DFT results

Crystal	Space group	Method	Formation energy [eV/atom]	measured
TiRhAl	Pnma, orthorhombic	r2SCAN	-0.84	-
monoclinic KHCO<sub>3</sub>	P2<sub>1</sub>/c, monoclinic	PBE0	-1.59	formation enthalpy -963.2 kJ/mol (298 K)
Fr<sub>2</sub>CsYBr<sub>6</sub>	Fm-3m, cubic	r2SCAN+rVV10	-2.06	-
Zr2Te3I	Pm	rev-vdW-DF2	-0.90	-
Tl<sub>2</sub>FeSe<sub>2</sub>	C2/m, monoclinic	r2SCAN	-0.42	-
Mo<sub>2</sub>MnRu<sub>4</sub>Sn	P4/mmm, tetragonal	r2SCAN	-0.04	-
LaYTe<sub>3</sub>	R3m, rhombohedral	rev-vdW-DF2	-1.42	-
Ba<sub>2</sub>CoMnO<sub>6</sub>	P2/c, monoclinic	r2SCAN+U	-2.25	-
SrMg<sub>2</sub>P<sub>2</sub>	P-3m1, trigonal	r2SCANh	-1.17	-
SrSi2	Cmmm	r2SCAN	-0.36	SrSi2 (I41/amd): formation enthalpy -120.9 kJ/mol, or -0.4177 eV/atom (298 K, Knudsen effusion mass spectrometry and weight loss)
LaThPS<sub>3</sub>	P2<sub>1</sub>/m, monoclinic	r2SCAN	-2.04	-
CoVO<sub>3</sub>	Pnma, orthorhombic	r2SCAN+U	-2.01	-
Th<sub>12</sub>Co<sub>6</sub>Zn	Im-3, cubic	r2SCAN	-0.09	-
MgMn<sub>2</sub>O<sub>4</sub>	P4<sub>1</sub>22, tetragonal	r2SCAN	-2.36	-
Eu<sub>3</sub>Mg<sub>2</sub>P<sub>2</sub>Br<sub>4</sub>	P-3m1, trigonal	r2SCAN+rVV10	-1.76	-
KPt4As2	Amm2	r2SCAN	-0.39	-
Ba3Ag2O5	Immm	r2SCAN	-1.87	-
La<sub>4</sub>Co<sub>2</sub>Fe<sub>2</sub>O<sub>11</sub>	Pm, monoclinic	r2SCAN	-2.62	-
RbNaCdO<sub>2</sub>	Pnma, orthorhombic	HSE06	-1.12	-
RbCoO<sub>2</sub>	P4<sub>1</sub>2<sub>1</sub>2, tetragonal	r2SCAN+U	-1.39	-
Y<sub>2</sub>Co<sub>15</sub>Zn<sub>2</sub>	R-3m, rhombohedral	r2SCAN	-0.07	-
YCu<sub>3</sub>P<sub>2</sub>	P-3m1, trigonal	r2SCAN	-0.65	-
(SCl<sub>3</sub>)(ICl<sub>4</sub>)	Cm, monoclinic	r2SCAN+D4	-0.32	-
TmAu	Cmcm	PBE	-0.92	-
K<sub>3</sub>LiSiS<sub>4</sub>	C2, monoclinic	PBE	-1.20	-
RbMnFeF<sub>6</sub>	F-43m, cubic	r2SCAN+U	-2.87	-
RbBe2CN3	Pmma	r2SCAN+rVV10	-0.75	-
UZr<sub>2</sub>Nb<sub>2</sub>	R-3m, rhombohedral	PBE	0.14	-
Cr2OF5	I-4m2	r2SCAN+U	-2.72	-
CsFe2Te3	Cmcm	r2SCAN+rVV10	-0.52	-
CuFeGaO4	C2/c	r2SCAN	-1.49	-
Li<sub>4</sub>CuCl<sub>5</sub>	P2/c, monoclinic	r2SCAN	-1.75	-